Computed values

Task: estimate the DFT (PBEsol) result for In$_4$GaP$_3$Sb$_2$ in R3m.
Answer: arithmetic mean of the Voigt and Reuss shear moduli 24.31 GPa, Hill-averaged Young's modulus 63.51 GPa, elastic tensor component C$_{11}$ 86.66 GPa, elastic tensor component C$_{12}$ 39.43 GPa, elastic tensor component C$_{13}$ 33.20 GPa and elastic tensor component C$_{33}$ 107.9 GPa

Task: estimate the DFT (PBEsol) result for PtGe2 in Pnnm (+3.6% uniaxial strain along [001]).
Answer: density of states within about 0.2 eV of the Fermi energy 0.410 states/eV per atom, strain-induced change in total energy 5.952 meV per atom and axial stress under uniaxial loading (tensile positive) 2.390 GPa

Q: What does PET-OMat-S (machine-learned potential) give for In$_4$BP$_5$ in R3m?
A: The lowest ω$_{opt}$(Γ) (< 0 if imaginary) is 40.73 1/cm.

Task: estimate the PBEsol+DMFT result for HfNi$_2$As$_2$ in P$\bar{3}$m1.
Answer: highest long-lived on-site d-electron moment in the paramagnetic (PM) phase 0.065 μ_B, maximum equal-time d-shell moment 0.992 μ_B and quasi-particle mass in units of the bare band mass 1.240

Task: estimate the hybrid DFT (HSE06) result for TaNbAsSb in Pmm2.
Answer: calculated bandgap energy 0.00 eV

Q: What does DFT (r2SCAN) give for Mg$_3$GaN in Pm$\bar{3}$m?
A: The density of states within about 0.2 eV of the Fermi energy is 0.283 states/eV per atom, the arithmetic mean of the Voigt and Reuss shear moduli is 59.08 GPa, the Hill-averaged Young's modulus is 143.0 GPa, the elastic tensor component C$_{11}$ is 144.3 GPa, the elastic tensor component C$_{12}$ is 51.38 GPa and the elastic tensor component C$_{44}$ is 69.38 GPa.

Q: What does DFT (r2SCAN) give for HgZnSn2Bi4 in I-4?
A: The volume is 36.6 Å3/atom.

Q: What does DFT (PBEsol) give for Bi4O7 in P-1 (-1% biaxial strain in the (001) plane) (remark: doubtful)?
A: The one-third of the trace of the high-frequency dielectric tensor is 7.165 and the direction-averaged n(0) is 2.677.

Q: What does DFT (r2SCAN) give for Ag5H3F2 in C2/m?
A: The density ρ is 8.021 g/cm^3, the mean NN distance is 2.072 Å, the a-axis lattice constant is 11.49 Å, the cell length b is 2.952 Å, the c-axis lattice parameter is 7.810 Å and the conventional-cell β is 114.9 deg.

Q: What does DFT (PBEsol) give for Y$_6$AlGaN$_2$ in Fm$\bar{3}$m?
A: The volume is 20.9 Å3/atom.

Q: What does HSEsol give for BaRhGeSi$_2$ in I4mm?
A: The density of states within about 0.2 eV of the Fermi energy is 0.327 states/eV per atom, the arithmetic mean of the Voigt and Reuss shear moduli is 43.44 GPa, the Hill-averaged Young's modulus is 114.1 GPa, the elastic tensor component C$_{11}$ is 140.8 GPa, the elastic tensor component C$_{12}$ is 97.13 GPa and the elastic tensor component C$_{13}$ is 71.65 GPa.

Task: estimate the DFT (PBEsol) result for Ga$_2$AlP$_2$As in Cm (+1.6% strain along [100], no Poisson relaxation).
Answer: strain-induced change in total energy 2.495 meV per atom and axial stress under uniaxial loading (tensile positive) 2.352 GPa

Q: What does HISS give for Cu$_3$V$_2$O$_8$ in P$\bar{1}$?
A: The volume is 12.1 Å3/atom.
Experiment gives it a volume of 11.98 Å³/atom (diffraction).

Task: estimate the PET-MAD-S 1.6 (machine-learned potential) result for In$_6$N$_2$P$_2$SbAs in P1.
Answer: arithmetic mean of the Voigt and Reuss shear moduli 32.02 GPa, Hill-averaged Young's modulus 83.93 GPa, maximum phonon frequency at Γ (simulation cell) 509.0 1/cm, Poisson's ratio ν$_H$ in the Hill approximation 0.311, Vickers hardness (empirical model) 4.835 GPa and polycrystalline longitudinal sound velocity 4.494 km s⁻¹

Q: What does GFN1-xTB (tight binding) give for ordered In$_{0.4}$Ga$_{0.6}$As in Imm2?
A: The arithmetic mean of the Voigt and Reuss shear moduli is 24.08 GPa, the Hill-averaged Young's modulus is 63.66 GPa, the Poisson's ratio ν$_H$ in the Hill approximation is 0.322, the Vickers hardness (empirical model) is 3.636 GPa, the polycrystalline longitudinal sound velocity is 4.085 km s⁻¹ and the polycrystalline shear wave velocity is 2.094 km s⁻¹.

Task: estimate the vdW-DF2 result for ZnLaScCd in F$\bar{4}$3m.
Answer: calculated bandgap energy 0.00 eV

Task: estimate the hybrid DFT (HSE06) result for WAlO$_4$ in C2/m (ε$_{biax}$ = +2% in the (001) plane).
Answer: longest O–neighbour distance in the first coordination sphere 2.039 Å and strain perpendicular to the (001) plane -1.868 %

Task: estimate the MS-B86bl result for Ta$_2$MoSi$_6$ in C222.
Answer: calculated bandgap energy 0.00 eV

Q: What does r²SCAN+D3(BJ) give for ordered HgBr$_{0.5}$I$_{0.5}$ in P4$_2$cm?
A: The lowest ω$_{opt}$(Γ) (< 0 if imaginary) is -94.44 1/cm.

Q: What does DFT (PBEsol) give for FeNi$_4$ in Immm (remark: without LO-TO splitting)?
A: The top zone-centre optical mode is 281 1/cm.

Task: estimate the r²SCAN+SOC result for Sc$_2$Ni$_2$GeSi in P$\bar{6}$m2 (cell parameters taken from Nd$_2$Ni$_2$GeSi).
Answer: calculated bandgap energy 0.00 eV

Q: What does DFT (r2SCAN) give for Cs4Au2PAs in Amm2?
A: The electron effective mass m* is 0.42 m₀.

Q: What does DFT (r2SCAN) give for CdZn$_3$Si$_2$O$_8$ in R$\bar{3}$m?
A: The E$_f$ is -2.07 eV per atom.

Q: What does DFT (r2SCAN) give for Pt$_2$CuGa in Cmmm?
A: The volume is 14.0 Å3/atom.